Calculated properties

| Formula | Space group | Theory | High-frequency dielectric constant ε∞ (r2SCAN) | lab value |
|---|---|---|---|---|
| Mg2ZnAs2 | P21/m | r2SCAN | 10.36 | - |
| inverse spinel zinc orthostannate | Imma | r2SCAN | 4.08 | Zn2SnO4 (Fd-3m): electronic permittivity = 4.06 (film, optical reflectance) |
| In2 O5 Pb1 | Cmcm | r2SCAN | 4.75 | - |
| I2 Pd1 Se6 | P-1 | r2SCAN | 10.91 | - |